{"compound": "tetragonal zirconium(IV) oxide(100) surface", "system": "9.0 Å thick film", "method": "HSE06@PBE", "computed band gap [eV]": 4.85, "experimental value": "bulk ZrO2 (tetragonal, P42/nmc): band gap 5.8 eV"}
{"compound": "CaMg2Sb2(0001) surface", "space_group": "P-3m1, #164", "system": "22.7 Å thick film", "method": "HSE06@PBE", "computed band gap [eV]": 1.77}
{"compound": "2H-zinc monoselenide(10-10) surface", "system": "13.8 Å thick film", "method": "HSE06@PBE", "computed band gap [eV]": 2.63, "experimental value": "bulk ZnSe (wurtzite, P63mc): band gap 2.8 eV (0 K, direct)"}
{"compound": "rubidium hexafluoroantimonate", "space_group": "R-3, #148", "method": "r2SCAN+D3(BJ)-ATM", "computed band gap [eV]": 6.29}
{"compound": "V4Fe4BiSb3", "space_group": "P-43m", "method": "LDA", "computed band gap [eV]": 0.24}
{"compound": "diphosphorus trisulfide", "space_group": "C2/m, #12", "method": "PBE+D3(BJ)", "computed band gap [eV]": 0.00}
{"compound": "tantalum diarsenide(110) surface", "space_group": "C2/m, #12", "system": "9.3 Å thick film", "method": "PBEsol", "computed band gap [eV]": 0.00}
{"compound": "SnSSe", "space_group": "C2/m", "method": "TPSS", "computed band gap [eV]": 0.79, "experimental value": "SnSSe (alloy, P-3m1): band gap 1.59 eV (nanostructure, diffuse reflectance)"}
{"compound": "TaNbC2", "space_group": "P4/mmm, #123", "method": "PBE", "computed band gap [eV]": 0.00}
{"compound": "Ba2TiZrO6", "space_group": "P4/mmm, #123", "method": "HSE06", "computed band gap [eV]": 3.23, "experimental value": "Ba2TiZrO6 (alloy, Pm-3m): band gap 3.3 eV (diffuse reflectance)"}
{"compound": "Zn2GeS4(101) surface", "space_group": "I-42m, #121", "system": "4.7 Å thick film", "method": "HSE06@PBE", "computed band gap [eV]": 3.98}
{"compound": "GeSiO4", "space_group": "P21", "system": "(100) surface, 4.3 Å film", "method": "r2SCAN", "computed band gap [eV]": 5.00}
{"compound": "NiAs-type chromium(II) telluride(10-10) surface", "space_group": "P63/mmc, #194", "system": "7.2 Å thick film", "method": "PBE", "computed band gap [eV]": 0.00, "experimental value": "bulk CrTe (B8_1 (NiAs type), P63/mmc): band gap 0 eV (metallic, no gap)"}
{"compound": "Al2AsP(11-20) surface", "space_group": "P3m1, #156", "system": "9.9 Å thick film", "method": "LAK", "computed band gap [eV]": 2.26}
{"compound": "perovskite yttrium orthoscandate(100) surface", "system": "5.7 Å thick film", "method": "PBE", "computed band gap [eV]": 3.12, "experimental value": "YScO3 (phase not stated): band gap 5.8 eV (film, co-sputtered on Ge)"}
{"compound": "VMoN2", "space_group": "P-3m1, #164", "method": "r2SCAN+rVV10", "computed band gap [eV]": 0.00}